Calculations on LaCuOSe [P4/nmm] with SCAN yield an atomic volume of 18.0 Å³/atom. In experiments on it, the volume is 18.19 Å³/atom (diffraction).
With BEEF-vdW, we obtain for rhombohedral BiI3 [R-3] an atomic volume of 49.7 Å³/atom. In the lab, it shows a volume of 42.23 Å³/atom (diffraction).
Calculations on HgCr2S4 [Fd-3m] with MS2 yield an atomic volume of 19.4 Å³/atom.
Calculations on SnF4 [I4/mmm] with PET-OMat (a learned potential that was trained on PBE), at its own relaxed structure and not DFT's yield an atomic volume of 14.9 Å³/atom. Experimentally, it has a volume of 13.01 Å³/atom (diffraction).
Calculations on chalcopyrite ZnSnP2 with OFR2 yield an atomic volume of 22.3 Å³/atom.
With LDA, we obtain for YTe3 [Cmcm] an atomic volume of 28.3 Å³/atom.
Calculations on chalcopyrite CuGaTe2 with rVV10 yield an atomic volume of 28.8 Å³/atom.
With HSE06+D3, we obtain for AlB2-type VB2 an atomic volume of 7.3 Å³/atom. When VB2 (P6/mmm) is measured, the volume is 7.93 Å³/atom (295 K, diffraction).
With r²SCAN0, we obtain for chalcopyrite AgGaSe2 [I-42d] an atomic volume of 24.7 Å³/atom. Experiment gives it a volume of 24.26 Å³/atom (diffraction).
Calculations on TiB [Pnma] with PET-OMat (a learned potential that was trained on PBE), at its own relaxed structure and not DFT's yield an atomic volume of 10.7 Å³/atom. When TiB (Pnma) is measured, the volume is 10.67 Å³/atom (diffraction).
Calculations on K2WO4 [C2/m] with r²SCAN0 yield an atomic volume of 18.1 Å³/atom. Experimentally, it has a volume of 18.36 Å³/atom (diffraction).
With RPBE, we obtain for C14 YOs2 [P63/mmc] an atomic volume of 18.4 Å³/atom.